First-principles data

YGaN2 (P3m1); GGA-PBE; volume 15.1 Å³/atom
ScInAl2S6 (R3); WC (remark: doubtful: it includes the strain energy of another functional's geometry); formation energy -1.17 eV atom⁻¹
Au6GaAlF12 (R-3m), under 20 GPa; GGA-PBE; theoretical E_g 0.15 eV
GeSi2O6 (C2); r2SCAN meta-GGA (remark: doubtful); hole effective mass (harmonic mean over directions) 3.316 m₀
rock-salt indium nitride; rev-vdW-DF2; volume 12.8 Å³/atom [measured: InN (P63mc): volume 15.39 Å³/atom (diffraction)]
germanium dioxide (C2/c), (001) biaxial strain, ε = +0.5%; PET-OMAD-S (machine-learned potential); volume 16.0 Å³/atom [measured: unstrained GeO2 (P42/mnm): volume 9.22 Å³/atom (diffraction)]
NaCl-type lanthanum monosulfide; r2SCAN meta-GGA; D_calc 5.577 g/cm³; nearest-neighbor distance averaged over all atoms 2.941 Å; a 5.883 Å; avg. NN distance at the La site (6 neighbors) 2.941 Å [measured: density 5.61 g/cm³ (cubic, 298 K), a = 5.84 Å (rock-salt)]
gallium arsenide (P63mc), using the GaP cell parameters; GGA-PBEsol; lowest zone-centre optic mode frequency (negative when imaginary) 32.96 cm^-1
γ-stannous fluoride; GGA-PBEsol; ε_s 17.5
tin disulfide, sheet, in-plane ε_xx = ε_yy = +0.75%; DFT-LDA; total energy per atom referenced to zero strain 0.998 meV/atom; mean in-plane 2D stress (positive = tensile) 0.706 N/m
Sn2SSeTe2 (P3m1); rev-vdW-DF2; DOS within ~0.2 eV of E_F 0.419 states/eV per atom
Sn3PbSeS3 (Immm); SevenNet-l3i5 (machine-learned potential); K_0 53 GPa